Simulation summary

With GW (G₀W₀@PBE), we obtain for monoclinic GeSi$_2$ in C2/m (ε_[100] = +3%, uniaxial) a theoretical band-gap energy of 0.74 eV. Calculations on Cu2ZnSnSTe3 in P1 with LDA yield a theoretical band-gap energy of 0.00 eV. With RPBE, we obtain for NiPtAsI in P3m1 (at 8 GPa) a theoretical band-gap energy of 0.00 eV. Calculations on monoclinic Ca$_2$Mg$_4$SbBi$_3$ in Cm with LDA yield a theoretical band-gap energy of 0.68 eV. With GLLB-SC, we obtain for Hf3SnS8 in P-3m1 a theoretical band-gap energy of 1.84 eV. With PBEsol+U, we obtain for rhombohedral Mg$_2$CdZn$_2$O$_5$ in R3m a theoretical band-gap energy of 0.82 eV. With RPBE, we obtain for Sc2O2S in I4/mmm (on the lattice of Sc2O2Se) a theoretical band-gap energy of 1.64 eV. Experiment gives unstrained NaTaO3 (orthorhombic perovskite, Pnma) a band gap of 4.0 eV. With PBE, we obtain for cubic NaTaO$_3$ (+1.5% [110]/[001] shear strain) a theoretical band-gap energy of 2.30 eV. Calculations on orthorhombic Ba$_3$Ti$_2$SnO$_9$ in Cmmm (ε_[100] = +1.2%, uniaxial) with r²SCAN yield a theoretical band-gap energy of 2.63 eV. Calculations on monoclinic Mg$_5$ZnO$_6$ in C2/m (under biaxial strain of -1.5% in the (010) plane) with PBE yield a theoretical band-gap energy of 3.61 eV. Experiment gives GeO2 (rutile, P42/mnm) at ambient pressure a band gap of 4.68 eV. With HSEsol, we obtain for hexagonal GeO$_2$ in P6$_2$22 (6 GPa) a theoretical band-gap energy of 5.67 eV. As measured, unstrained Zn0.5Mg0.5Ga2O4 (alloy, spinel, Fd-3m) has an optical gap of 4.75 eV (single crystal, 298 K, direct, from α² extrapolation, optical absorption). With PBE0@PBE, we obtain for MgZnGa4O8 in F-43m (on the lattice of MgZnIn4O8) a theoretical band-gap energy of 3.70 eV. Experimentally, In0.5Ga0.5P (phase not stated) has a band gap of 1.83 eV (p-type layer in tandem cell). Calculations on trigonal ordered In$_{0.5}$Ga$_{0.5}$P in P3m1 with HSE06 yield a theoretical band-gap energy of 1.30 eV. With r²SCAN, we obtain for Mn4O3S3 in R32 (+3% biaxial strain in the (0001) plane, other dimensions held) a theoretical band-gap energy of 0.30 eV. Experimentally, TiO2 (phase not stated) has a band gap of 3.2 eV (bulk). Calculations on cubic TiO$_2$ in Fd-3m with revPBE yield a theoretical band-gap energy of 3.26 eV. Measurements on unstrained GeSe (Pnma) find a band gap of 1.0 eV (single crystal, optical absorption). Calculations on orthorhombic GeSe (under biaxial strain of +1% in the (100) plane) with HSE06@PBE yield a theoretical band-gap energy of 1.46 eV. With HSEsol, we obtain for monoclinic MoTi$_2$Se$_6$ in C2/m a theoretical band-gap energy of 0.00 eV. In experiments on SiC (3C, F-43m) at ambient pressure, the band gap is 2.3 eV (indirect). Calculations on 3C-SiC (4 GPa) with GW (G₀W₀@PBEsol) yield a theoretical band-gap energy of 2.23 eV. With r²SCAN+D4, we obtain for trigonal In$_2$AlAs$_3$ in P3m1 (ε_[11-20] = -2.4%, uniaxial) a theoretical band-gap energy of 0.65 eV. Calculations on tetragonal Pt$_2$NCl in P4$_2$ with HSE06 yield a theoretical band-gap energy of 0.00 eV. With r²SCAN, we obtain for orthorhombic RuAg in Cmmm (9 GPa) a theoretical band-gap energy of 0.00 eV. Calculations on tetragonal MgSn$_3$O$_4$ in I4mm with PBE0@PBE yield a theoretical band-gap energy of 2.69 eV. With HSE06@PBE, we obtain for monoclinic SnSi$_2$O$_6$ in C2 a theoretical band-gap energy of 5.06 eV. Experiment gives unstrained SiO2 (quartz, P3121) a band gap of 9.0 eV (approximate). With PBE, we obtain for α-quartz SiO2 in P3121 (-2% uniaxial strain along [0001]) a theoretical band-gap energy of 5.87 eV.